Simulation summary

1. Mg2BeHgZn2Te6 (space group C2, no. 5), under +2.25% shear between [100] and [010]: DD-r2SCANH calculated smallest direct gap 2.329 eV
2. Pb2SiS4 (space group Ama2, no. 40): TASK calculated smallest direct gap 3.002 eV
3. LaYV2O8 (space group I-4m2, no. 119): HSE06 hybrid DFT calculated smallest direct gap 4.639 eV
4. vacancy-ordered double perovskite Rb2SnCl6 (space group Fm-3m), +1% uniaxial strain along [001]: evGW0@r2SCAN calculated smallest direct gap 5.750 eV [experiment: unstrained Rb2SnCl6 (Fm-3m): optical gap = 4.42 eV (powder, diffuse reflectance)]
5. MgGa2PbN4 (space group I-42m, no. 121): DFT (PBEsol) calculated smallest direct gap 0.539 eV
6. Li2HgSnSeTe3 (space group Cm, no. 8), uniaxial [010] strain of +0.8%: DD-r2SCANH calculated smallest direct gap 1.420 eV
7. Ga2AlSbTe3 (space group Cm, no. 8): r2SCAN+SOC calculated smallest direct gap 0.393 eV
8. PbCd3Se2S2 (space group C2, no. 5), under +1.5% shear between [001] and [010]: DFT (PBEsol) calculated smallest direct gap 1.850 eV
9. orthorhombic SnS (space group Pnma, no. 62), -2.25% (001) biaxial strain, out-of-plane dimension fixed: WC calculated smallest direct gap 0.896 eV [experiment: unstrained SnS (orthorhombic alpha, Pnma): smallest direct gap = 1.5 eV]
10. Sr3Sc2O5Te (space group P4/mmm, no. 123): DFT-LDA calculated smallest direct gap 2.289 eV
11. RbK3Na2As2 (space group P3m1, no. 156), uniaxial strain ∥ [11-20]: -3%, transverse dimensions constant: HSE06 hybrid DFT calculated smallest direct gap 0.703 eV, ΔE vs. the undeformed cell 3.484 meV per atom, uniaxial stress (+ tensile, − compressive) -1.150 GPa
12. In2Ga2S5Se (space group C2, no. 5), uniaxial strain ∥ [100]: -4.5%, transverse dimensions constant: HSE06 hybrid DFT calculated smallest direct gap 1.434 eV, ΔE vs. the undeformed cell 20.14 meV per atom, uniaxial stress (+ tensile, − compressive) -7.317 GPa
13. 2H beta-GaSe, P = 1 GPa: HSE06+D3(BJ) calculated smallest direct gap 1.898 eV [experiment: GaSe (P63/mmc) at ambient pressure: smallest direct gap = 1.97 eV (powder, diffuse reflectance)]
14. wurtzite ZnS (space group P63mc), +6.75% shear strain between [0001] and [11-20]: HSE06 hybrid DFT calculated smallest direct gap 3.172 eV [experiment: unstrained ZnS (2H, P63mc): band gap = 3.91 eV (2 K, gap at Gamma)]
15. GaAlS2Se (space group Cm, no. 8), uniaxial [010] strain of +2.4%: evGW@r2SCAN calculated smallest direct gap 3.869 eV
16. WMo2STe3Se2 (space group Cm), -1.5% biaxial strain in the (001) plane: HSE06 hybrid DFT calculated smallest direct gap 1.864 eV